Simulation summary

Q: What does DFT-PBEsol give for La2RuAlO6 (space group P4/mmm, tetragonal) (external pressure of 16 GPa)?
A: The unit-cell edge length a is 3.771 angstrom, the lattice parameter c is 7.520 angstrom, the crystal density is 7.791 g/cm³, the mean nearest-neighbour distance is 2.012 angstrom, the smallest first-neighbour distance of ruthenium is 1.886 angstrom and the maximum distance from Ru to its first-shell neighbors is 1.962 angstrom.

Task: estimate the DFT-PBE result for B3 magnesium oxide.
Answer: mean atomic volume 12.6 Å3/atom
In experiments on MgO (Fm-3m), the volume is 9.34 Å³/atom (diffraction).

Q: What does DFT (LDA) give for tungsten mononitride (space group P6_3mc, hexagonal)?
A: The crystal density is 14.47 g/cm³, the mean nearest-neighbour distance is 1.974 angstrom, the unit-cell edge length a is 2.872 angstrom, the lattice parameter c is 6.356 angstrom and the minimum W–neighbor distance d_min is 1.974 angstrom.
Experiment gives WN (phase not stated) a density of 15940 kg/m³.

Q: What does MACE-MPA-0 (machine-learned potential) give for SrPbTi2O6 (space group P4mm, tetragonal)?
A: The mean atomic volume is 12.7 Å3/atom.

Task: estimate the DFT (LDA) result for In4O4SeS (space group P-6m2, hexagonal) (+1% biaxial strain parallel to (0001)).
Answer: ΔE vs. the undeformed cell 1.782 meV atom⁻¹ and average in-plane stress (tensile positive) 2.042 GPa

Q: What does DFT-PBE give for ordered Cd0.5Zn0.5S (space group P-4m2, tetragonal)?
A: The calculated E_g is 1.36 eV.

Task: estimate the WC result for Ca2Si3C (space group R32, rhombohedral) (remark: doubtful: it includes the strain energy of another functional's geometry).
Answer: enthalpy of formation -0.19 eV atom⁻¹

Task: estimate the PBE0@PBE result for a 2D form of hafnium nitride bromide.
Answer: ionization potential (IP) 7.12 eV

Q: What does DFT-PBE give for FePtPdNi (space group Pmmm) (-3.6% biaxial strain in the (010) plane)?
A: The unit-cell edge length a is 3.544 angstrom, the lattice parameter b is 4.003 angstrom, the lattice parameter c is 3.729 angstrom, the crystal density is 13.06 g/cm³, the mean nearest-neighbour distance is 2.572 angstrom and the smallest first-neighbour distance of palladium is 2.572 angstrom.

Q: What does PET-OMAD-S (machine-learned potential) give for Li6SiWSe8 (space group P-42m)?
A: The frequency of the lowest Γ-point optical mode (negative values denote imaginary frequencies) is 11.90 1/cm.

Q: What does SevenNet-l3i5 (machine-learned potential) give for SbTaO4 (space group Pmn2_1, orthorhombic) (remark: without LO-TO splitting)?
A: The highest-frequency Γ mode without LO–TO splitting is 727 1/cm.

Q: What does DFT (LDA) give for cuprite-type silver(I) oxide?
A: The mean atomic volume is 16.9 Å3/atom.
Measurements on Ag2O (Pn-3m) find a volume of 17.98 Å³/atom (diffraction).

Q: What does DFT-PBE give for La2NiSiO6 (space group P-1, triclinic) (remark: doubtful)?
A: The electron band mass is 2.31 mₑ.

Q: What does DFT-PBEsol give for ordered Hf0.5Zr0.5O2 (space group Pmmn, orthorhombic)?
A: The mean atomic volume is 11.0 Å3/atom.

Q: What does DFT-PBE give for LuCoSn (space group Pnma, orthorhombic)?
A: The mean atomic volume is 19.2 Å3/atom.

Q: What does DFT-PBE give for L12 Ni3Pt (space group Pm-3m)?
A: The frequency of the lowest Γ-point optical mode (negative values denote imaginary frequencies) is 149.6 1/cm.